Computed values

Task: estimate the AMSET without the carriers' screening of phonons (r2SCAN's bands fitted to HSE06's, with spin-orbit coupling) result for Cu2ZnSiSe2S2 in Pc (temperature: 600, bands: hse06, carriers: holes, doping: 19).
Answer: AMSET thermopower at 600 K for 10¹⁹ cm⁻³ hole doping 448 uV/K, AMSET-calculated p-type power factor maximized over carrier concentration at 600 K 10.7 μW/(cm K²), doping-optimised p-type AMSET power factor along the most favourable axis at 600 K 13.7 μW/(cm K²), AMSET p-type PF_best/PF_worst at 600 K and the optimal doping for the best axis 1.9 and dimensionless figure of merit at 600 K, optimized over hole concentration, for an assumed phonon thermal conductivity 0.49

Q: What does r²SCAN give for rock-salt magnesium monosulfide?
A: The volume is 17.6 Å^3/atom.
Experimentally, it has a volume of 17.61 Å³/atom (diffraction).

Task: estimate the derived from AMSET without the carriers' screening of phonons (r2SCAN's bands fitted to HSE06's, with spin-orbit coupling), and from the phonons' Boltzmann equation (r2SCAN+rVV10) result for ZnBe2Te3 in Cc.
Answer: p-type zT_max at 600 K with κ<sub>lat</sub> extrapolated from 300 K 0.104

Q: What does r2SCAN+rVV10 give for Y<sub>2</sub>CuSe in No. 166 (remark: the magnetic order is undecided)?
A: The largest atomic magnetic moment is 0.07 Bohr magnetons, the magnetization is 0.00 T, the absolute value of the spin polarization at E<sub>F</sub> is 0.00 % and the energy advantage of parallel spin alignment over the best alternative arrangement is -2 meV per magnetic atom.

Task: estimate the first-order quasi-harmonic phonons in HSE06 (with r2SCAN's k-mesh correction) result for CuInSnSe<sub>4</sub> in No. 82.
Answer: V(300 K) from first-order QHA with HSE06 27.71 Å^3/atom and fraction of the positive contribution to thermal expansion canceled by modes with negative Grüneisen parameters at 300 K (HSE06) 2 %

Q: What does QSGW give for sphalerite-type cadmium(II) selenide?
A: The calculated bandgap energy is 2.14 eV.
As measured, CdSe (F-43m) has a band gap of 1.7 eV (sphalerite, 300 K, direct).

Q: What does r2SCAN+rVV10 give for the (001) face of Cu<sub>2</sub>ZnGeTeS<sub>3</sub> in No. 8?
A: The surface energy is 0.58 J m-2.

Task: estimate the time-dependent r2SCAN result for NaEuIrH<sub>6</sub> in No. 216.
Answer: main peak position of the TDDFT energy-loss function 16.2 eV